DFT results

When CaCeFe2O6 (R32) is calculated with DFT (PBEsol), the lattice constant a is 5.377 Å, the lattice constant c is 12.74 Å, the density is 6.056 g/cm³, the mean distance to the nearest neighbour is 1.994 Å, the shortest distance from O to its first shell of neighbours is 1.908 Å and the longest distance from O to its first shell of neighbours is 1.935 Å.

Experimentally, ScBO3 (R-3c) has a = 4.75, c = 15.27 Å (calcite type) and a density of 3.45 g/cm³ (calcite type). When calcite-type ScBO₃ (R-3c) is calculated with DFT (PBEsol), the lattice constant a is 4.755 Å, the lattice constant c is 15.22 Å, the density is 3.469 g/cm³ and the mean distance to the nearest neighbour is 1.529 Å.

When Li2GaAlO4 (C2221) (+1% biaxial strain in the (001) plane) is calculated with DFT (PBE), the lattice constant a is 7.532 Å, the lattice constant b is 7.603 Å, the lattice constant c is 6.313 Å, the density is 3.208 g/cm³, the mean distance to the nearest neighbour is 1.837 Å and the shortest distance from Li to its first shell of neighbours is 1.956 Å.

In experiments on FeB (Pnma), a = 5.501, b = 2.948, c = 4.06 Å (powder X-ray diffraction, on the paper's own axes) and the density is 6.75 g/cm³. We ran DFT (PBE) on β-FeB and found that its lattice constant a is 5.412 Å, its lattice constant b is 2.945 Å, its lattice constant c is 3.995 Å, its density is 6.952 g/cm³, its mean distance to the nearest neighbour is 1.965 Å and its shortest distance from B to its first shell of neighbours is 1.792 Å.

We ran DFT (PBE) on VScSi₂ (Pmma) (under 2.5 GPa pressure) and found that its lattice constant a is 4.132 Å, its lattice constant b is 7.042 Å, its lattice constant c is 4.114 Å, its density is 4.219 g/cm³, its mean distance to the nearest neighbour is 2.588 Å and its shortest distance from V to its first shell of neighbours is 2.537 Å.

We ran r2SCAN meta-GGA on GeSb₂Se₄ (I-4m2) and found that its lattice constant a is 5.698 Å, its lattice constant c is 11.26 Å, its density is 5.742 g/cm³ and its mean distance to the nearest neighbour is 2.818 Å.

When TiSrO3 (Pm-3m) at ambient pressure is measured, the density is 5.13 g/cm³ (specific gravity). When TiSrO₃ (P4mm) (under 6 GPa pressure) is calculated with DFT (PBEsol), the lattice constant a is 3.857 Å, the lattice constant c is 3.856 Å, the density is 5.312 g/cm³, the mean distance to the nearest neighbour is 2.086 Å, the longest distance from Ti to its first shell of neighbours is 1.932 Å and the change in volume is -3.123 %.

We ran PBE+U on In₇Ni₂Gd (I4/mmm) and found that its lattice constant a is 4.524 Å and its lattice constant c is 21.68 Å.